## PtP2 (space group Pnnm), at 300 K
r²SCAN results
cubic anharmonic force as a percentage of the harmonic force at classical thermal displacements: 10
100 × τ_4ph⁻¹/τ_total⁻¹ for heat-carrying modes: 3
percentage contribution of tunneling to thermal conductivity: 0.00

## trigonal MnS4Zn3 (space group No. 156)
r²SCAN results
root-mean-square displacement of Zn along one axis at 0 K: 0.048 angstrom
root-mean-square displacement of Mn along one axis at 0 K: 0.051 angstrom
root-mean-square displacement of S along one axis at 0 K: 0.051 angstrom

## monoclinic BaIn2O10Si3 (space group No. 11)
r²SCAN results
max. phonon frequency: 1099 cm-1
highest long-wavelength LO phonon frequency ωLO: 1099 cm-1
arithmetic mean of the phonon frequencies: 446 cm-1
Debye temperature θD from the average phonon frequency: 856 K
largest gap in the phonon spectrum: 88 cm-1
zero-point energy (ZPE): 83.0 meV per atom

## olivine-type Ca2GeS4, at a temperature of 300 K
r2SCAN+rVV10 results
median mean free path Λ of thermal energy carriers: 42 nm
median speed of heat-carrying phonons: 2.3 km/s
median relaxation time τ of the heat carriers: 16 ps

## rhombohedral Fe6Si (space group No. 166)
GGA-PBEsol results
EPC constant λ for minority-spin electrons: 0.26
transport e-ph coupling strength of minority-spin electrons: 0.23

## triclinic Fe2GeO5 (space group No. 2)
r2SCAN+U results
E above hull: 28 meV per atom
volumetric mass density: 4.95 g/cc

## tetragonal Ga3Rh (space group No. 136)
r2SCAN + spin-orbit coupling results
remark: The undoped crystal's own electrons and holes change the coefficient by 10 μV/K or more up to 10²¹ per cm³ at 300 K, up to 10²¹ at 600 K and up to 10²¹ at 900 K, and the second set's often at heavier doping and lower temperature too. Those values, of which some even have their sign reversed, hang on the overlap, and on giving electrons and holes the same relaxation time. HSE06 gives these bands no gap
intrinsic Seebeck coefficient along the a axis at room temperature: -25 μV K⁻¹
intrinsic Seebeck coefficient along the a axis at 600 K: -47 μV K⁻¹
intrinsic Seebeck coefficient along the a axis at 900 K: -64 μV K⁻¹
Sc (undoped, 300 K): 26 μV K⁻¹
Sc (undoped, 600 K): 40 μV K⁻¹
Sc (undoped, 900 K): 38 μV K⁻¹

## ilmenite O3SnZn, at a temperature of 300 K
r²SCAN results
frequency at 50% cumulative lattice thermal conductivity: 59 cm-1
frequency at 90% cumulative lattice thermal conductivity: 163 cm-1

## Sr3Ga3TaSi2O14 (space group P321)
r²SCAN results
largest linear electro-optic coefficient: 0.52 pm/V
largest EO figure of merit n³r: 2.97 pm/V
maximum electro-optic figure of merit n³r/ε (ε along the field): 0.26 pm/V

## hexagonal H3LaO3
HSE results
electronic part of the relative permittivity (εel): 3.01
index of refraction: 1.74
linear birefringence: 0.052
R (below Eg): 0.072
αe: 6.84 Å³ per formula unit
experimental value: refractive index 1.76 (at 589 nm, only one index listed)

## monoclinic AuCuS4 (space group No. 13), CB electrons
HSE06 + spin-orbit coupling results
S (900 K, doping 1e+18 cm⁻³): -137 μV K⁻¹
S (900 K, doping 1e+19 cm⁻³): -471 μV K⁻¹
S (900 K, doping 1e+20 cm⁻³): -319 μV K⁻¹
S (900 K, doping 1e+21 cm⁻³): -132 μV K⁻¹

## TlGdSe2 (space group R-3m)
r2SCAN+rVV10 results
root-mean-square displacement of Tl along one axis at 298 K: 0.151 angstrom
root-mean-square displacement of Gd along one axis at 298 K: 0.095 angstrom
root-mean-square displacement of Se along one axis at 298 K: 0.100 angstrom

## orthorhombic GaSb3SnZn (space group No. 44), holes
r2SCAN + spin-orbit coupling results
remark: The undoped crystal's own electrons and holes change the coefficient by 10 μV/K or more up to 10¹⁹ per cm³ at 300 K, up to 10²⁰ at 600 K and up to 10²⁰ at 900 K, and the second set's often at heavier doping and lower temperature too. Those values, of which some even have their sign reversed, hang on the gap, and on giving electrons and holes the same relaxation time. r2SCAN can close a real gap
S (900 K, doping 1e+18 cm⁻³): -94 μV K⁻¹
S (900 K, doping 1e+19 cm⁻³): -71 μV K⁻¹
S (900 K, doping 1e+20 cm⁻³): 104 μV K⁻¹

## monoclinic INaO6Sr2 (space group No. 14), holes
r2SCAN + spin-orbit coupling results
remark: The holes are so heavy that they may hop rather than move in bands, which the calculation assumes
S (900 K, doping 1e+18 cm⁻³): 890 μV K⁻¹
S (900 K, doping 1e+19 cm⁻³): 692 μV K⁻¹
S (900 K, doping 1e+20 cm⁻³): 494 μV K⁻¹
S (900 K, doping 1e+21 cm⁻³): 296 μV K⁻¹

## hexagonal BiPd (space group No. 194)
r²SCAN results
average frequency weighted by the Pd partial VDOS: 107 cm-1
average frequency weighted by the Bi partial VDOS: 80 cm-1

## rhombohedral GeSb2Te4
r2SCAN+rVV10 results
square root of the c-axis mean-square displacement (MSD) of Ge at 298 K: 0.152 angstrom
root-mean-square displacement of germanium perpendicular to the c axis at 298 K: 0.131 angstrom
square root of the c-axis mean-square displacement (MSD) of Sb at 298 K: 0.141 angstrom
root-mean-square displacement of antimony perpendicular to the c axis at 298 K: 0.113 angstrom
square root of the c-axis mean-square displacement (MSD) of Te at 298 K: 0.110 angstrom
root-mean-square displacement of tellurium perpendicular to the c axis at 298 K: 0.098 angstrom

## tetragonal AlInMgSe4 (space group No. 82)
r2SCAN+rVV10 results
remark: without LO-TO splitting
maximum zone-center phonon frequency (no LO-TO splitting): 370 cm-1

## hexagonal AsLuPd (space group No. 189)
HSE06 + spin-orbit coupling results
intrinsic Seebeck coefficient along the a axis at room temperature: -16 μV K⁻¹
intrinsic Seebeck coefficient along the a axis at 600 K: -11 μV K⁻¹
intrinsic Seebeck coefficient along the a axis at 900 K: -8 μV K⁻¹
Sc (undoped, 300 K): 1 μV K⁻¹
Sc (undoped, 600 K): 6 μV K⁻¹
Sc (undoped, 900 K): 6 μV K⁻¹

## KV(SO4)2 (space group R-3)
HSE results
electronic part of the relative permittivity (εel): 2.70
index of refraction: 1.64
linear birefringence: 0.059
R (below Eg): 0.059
αe: 13.6 Å³ per formula unit

## monoclinic Ca2GaPt2 (space group No. 15)
PBEsol + spin-orbit coupling results
energy of the highest-frequency phonon mode: 30 meV

## monoclinic GeN4SiZn2 (space group No. 4), at a temperature of 600 K
r²SCAN results
median mean free path Λ of thermal energy carriers: 210 nm
median speed of heat-carrying phonons: 4.1 km/s
median relaxation time τ of the heat carriers: 40 ps

## monoclinic Ba2F4MoO3 (space group No. 9)
r²SCAN results
electronic part of the relative permittivity (εel): 3.10
ionic contribution to the dielectric constant: 11.3
index of refraction: 1.76
linear birefringence: 0.181
R (below Eg): 0.076
αe: 15.4 Å³ per formula unit

## tetragonal AsNb (space group No. 109)
r²SCAN results
remark: without LO-TO splitting
maximum zone-center phonon frequency (no LO-TO splitting): 268 cm-1
experimental value: highest zone-centre phonon 268 cm⁻¹ (at room temperature, by Raman spectroscopy, on a single crystal)

## RbSbS2 (space group P-1), electrons
r2SCAN + spin-orbit coupling results
peak relaxation-time-normalized power factor at room temperature: 18 ×10¹⁰ W/(m K² s)
peak relaxation-time-normalized power factor at 600 K: 36 ×10¹⁰ W/(m K² s)
peak relaxation-time-normalized power factor at 900 K: 48 ×10¹⁰ W/(m K² s)